Computed values

Al5As2Sb3 (R3m, no. 160)
functional: MACE-MPA-0 (machine-learned potential)
E_f: -0.26 eV per atom

TiPt2S3Se3 (P3m1, no. 156)
functional: PBEsol+DMFT
largest persistent d-electron local moment in the paramagnet: 0.016 μ_B
largest instantaneous d-shell magnetic moment: 1.445 μ_B

Cs2PbCl6 (cesium hexachloroplumbate(IV)) (P-3m1, no. 164)
functional: r²SCAN+rVV10
V/N: 30.6 Å^3/atom
lab value: Cs2PbCl6 (Fm-3m): volume 31.39 Å³/atom (diffraction)

CaSiN2 (I-42d)
functional: SCAN
E_f: -1.48 eV per atom

ZnHgSn2O6 (R3, no. 146)
functional: HSE06
computed Eg^dir: 2.083 eV

RuCo3Ni2 (P3m1, no. 156)
functional: PET-OMat-S (machine-learned potential)
c44: 82.90 GPa
Poisson's ratio νH in the Hill approximation: 0.286
speed of sound (longitudinal, polycrystalline): 5.832 km/s
shear sound speed (polycrystalline): 3.190 km/s
Debye temperature derived from elastic moduli: 469.7 K

TiNbRu3Al (Amm2)
functional: SCAN
near-Fermi-level density of states (DOS, window half-width ≈ 0.2 eV): 0.158 states/eV per atom

CsIF6 (cesium hexafluoroiodate(V)) (R-3, no. 148)
functional: vdW-DF3-opt2
computed Eg^dir: 4.044 eV

Ba2CrSbO6 (Fm-3m)
functional: r²SCAN
K0: 162 GPa

HfSnGe2O8 (Cmmm, no. 65)
functional: HSE06
computed Eg^dir: 3.700 eV

Ba4SSe3 (Cmmm, no. 65), -2.4% biaxial strain in the (100) plane
functional: B1WC
computed Eg^dir: 2.803 eV

CsRbKBi (F-43m)
functional: LDA (VWN)
remark: doubtful: the gap is so narrow that the bands may be inverted
electron band mass: 0.04 mₑ